## MnAg3Se4 [I-42m]
HSE06 results
theoretical band gap E_g: 0.00 eV

## ordered In0.5GaAl0.5O3(001) slab [C2/c], film 5.2 angstroms in thickness
PBEsol results
theoretical band gap E_g: 1.77 eV

## layered perovskite Sr2MoO4 [I4/mmm]
v2-sregTM results
theoretical band gap E_g: 0.00 eV
experimental value: band gap 0 eV (a metal, no gap)

## PdSn [P6_3/mmc]
PBEsol results
theoretical band gap E_g: 0.00 eV
experimental value: PdSn (B31, Pnma): band gap 0 eV (a metal, no gap)

## AgSbHF5 [I4mm]
HSEsol results
theoretical band gap E_g: 3.28 eV

## TiCoAl4, (010) surface slab, about 10 Å thick, orientation given in the ordered crystal's axes, with platinum in place of the outermost aluminum
r2SCAN results
theoretical band gap E_g: 0.00 eV

## AuCoO2(11-20) slab [R-3m], film 12.9 angstroms in thickness
HSE06 results
theoretical band gap E_g: 0.68 eV

## ordered In0.25Al0.75P0.5As0.5 [Cm]
N12-SX results
theoretical band gap E_g: 2.29 eV

## SrMg5Se6 [C2/m]
M11 results
theoretical band gap E_g: 7.90 eV

## BaZn2Bi2 [I4/mmm]
HSE06 results
theoretical band gap E_g: 0.00 eV

## MgZnTe2 [Pm]
PBEsol results
theoretical band gap E_g: 1.55 eV

## ordered PtSe0.5S1.5 [P-3m1]
rMS-RPBEl results
theoretical band gap E_g: 0.54 eV

## Ba2SrV3O9 [P-3m1]
HSE06 results
remark: doubtful
theoretical band gap E_g: 0.00 eV

## Pd3Cu, (0001) surface slab, roughly 9 Å in thickness, outermost Cu sites occupied by Au
HSE06 results
theoretical band gap E_g: 0.00 eV

## Sc4FeCo3 [I4/mmm]
PBEsol+DMFT results
theoretical band gap E_g: 0.00 eV

## MoNiCu2 [P4mm]
r²SCAN+rVV10 results
theoretical band gap E_g: 0.00 eV